formula, symmetry, system, functional, result, experiment
B₂Al₄P₃As₃, P3m1, -, r²SCANh, computed smallest direct gap 1.156 eV, -
ordered CdSe₀.₂Te₀.₈, I4̄m2, -, LDA, computed smallest direct gap 0.302 eV, "CdSe0.2Te0.8 (alloy, F-43m): band gap = 1.43 eV (photoluminescence)"
Ti₂Pt₂GeC, R3m, -, r2SCAN, computed smallest direct gap 0.816 eV, -
ordered In₀.₂₅Al₀.₇₅P₀.₅Sb₀.₅, R3m, -, LDA, computed smallest direct gap 0.356 eV, -
cubic Ca₂Sn, Fm3̄m, -, DD-RSH-CAM, computed smallest direct gap 1.142 eV, Ca2Sn (Pnma): band gap = 0.9 eV (298 K)
Hf₃PtS₃Se₅, P3m1, "(0001) plane strained biaxially by +2%, remaining dimensions unchanged", r²SCAN+rVV10, computed smallest direct gap 1.199 eV, -
KHBr₂, R3̄m, "uniaxial ε_[11̄00] = -3.6%, ε⊥ = 0", rSCAN, computed smallest direct gap 5.207 eV, -
In2AlP2As, P3m1, "-4.5% biaxial strain in the (0001) plane, other dimensions held", PBEsol, computed smallest direct gap 1.235 eV, -
Al₂HfO₅, C2/c, -, PBE0+SOC, computed smallest direct gap 6.757 eV, -
Ruddlesden-Popper Sr2TiO4, I4/mmm, +2.4% shear strain between [110] and [001], HSE06, computed smallest direct gap 3.655 eV, -
ordered Sc₀.₆Al₀.₄N, R3̄m, -, evGW0@r²SCAN, computed smallest direct gap 2.901 eV, -
ordered Sc₀.₅Al₀.₅N, P3m1, at 2.5 GPa, LDA, computed smallest direct gap 3.322 eV, -
Be₃Zn₃S₅Se, P3m1, -1% (0001) biaxial strain, r2SCAN, computed smallest direct gap 2.767 eV, -
In₂BAs₂Sb, Imm2, -, LDA, computed smallest direct gap 0.186 eV, -
ordered In₀.₅Ga₀.₅P₀.₅As₀.₅, R3m, "(0001) plane strained biaxially by -4.5%, remaining dimensions unchanged", MS-B86bl, computed smallest direct gap 0.340 eV, -
ordered YSc₀.₅Ga₀.₅N₂, Pmmm, -, PBEsol, computed smallest direct gap 0.393 eV, -
ordered Sr₀.₂₅Ca₀.₇₅O, Pm3̄m, +2% (001) biaxial strain, EV93, computed smallest direct gap 3.591 eV, -
MgZn₂Se₃, P4̄m2, -, GW (G0W0 from r²SCAN), computed smallest direct gap 3.052 eV, -
TlSe-type KInS₂, -, -, CAM-B3LYP, computed smallest direct gap 5.996 eV, -
SrMgS₂O₈, P3̄m1, -, RS-DDH, computed smallest direct gap 9.954 eV, -
ordered AlTeBr₀.₂₅Cl₀.₂₅I₀.₅, P1, -, HSE06+D3(BJ), computed smallest direct gap 2.872 eV, -
NaLi₂YP₂, P3̄m1, lattice fixed to that of NaLi₂AcP₂, HSE06, computed smallest direct gap 2.047 eV, -
zincblende BeTe, -, "uniaxial ε_[001] = +1.5%, ε⊥ = 0", r2SCAN, computed smallest direct gap 4.011 eV, "unstrained BeTe (zinc blende, F-43m): smallest direct gap = 4.1 eV (300 K, optical reflection)"
ScHBrI, R3m, -, HSE06+D3(BJ), computed smallest direct gap 3.430 eV; hole effective mass (harmonic mean over directions) 0.757 m0; Voigt–Reuss–Hill shear modulus 22.73 GPa; isotropic Young's modulus in the Voigt–Reuss–Hill (VRH) scheme 56.61 GPa; second-order elastic constant C11 116.7 GPa; second-order elastic constant C12 30.30 GPa, -
ordered Mg₀.₅Cd₀.₂₅Zn₀.₂₅Te, Pmm2, "+1.12% shear, axes [010] and [100]", HSE06, computed smallest direct gap 2.371 eV, -
ordered Cd₀.₅Mg₀.₅S₀.₅Te₀.₅, Pmm2, -0.75% (100) biaxial strain, revPBE0, computed smallest direct gap 2.623 eV, -
Na₂HgSiS₂Se₂, C2, -, SCAN, computed smallest direct gap 1.801 eV, -
MgAs₂, I4₁22, lattice fixed to that of CdAs₂, HSE06, computed smallest direct gap 1.423 eV, -
LiNbO3-type ZnSnO₃, -, +1.5% uniaxial strain parallel to [11̄00], PBEsol, computed smallest direct gap 1.191 eV, unstrained ZnSnO3 (R3c): band gap = 3.4 eV
BN, Fmm2, +1% (010) biaxial strain, r²SCAN+rVV10, computed smallest direct gap 5.096 eV, "BN (hexagonal (h-BN), P63/mmc): smallest direct gap = 6.4 eV (film, 300 K, photocurrent spectroscopy)"
Na₂ScO₆Cl, R3̄, -, sX-LDA, computed smallest direct gap 4.029 eV, -
ordered Mg₀.₇₅Zn₀.₂₅Se, Amm2, +2% (010) biaxial strain, DD-r²SCANH, computed smallest direct gap 3.802 eV, -